DFT results

At the rev-vdW-DF2 level, manganese selenophosphate (space group R$\bar{3}$) (shear strain of +3% between the [11$\bar{2}$0] and [1$\bar{1}$00] directions) shows a largest local magnetic moment (spin contribution) of 4.116 μ_B, a strain energy per atom of 1.794 meV per atom and a τ of 0.843 GPa. Experimentally, unstrained MnPSe3 (layered rhombohedral, R-3) has an ordered moment of 4.666 μB (powder, for Mn, 15 K, neutron magnetic PDF).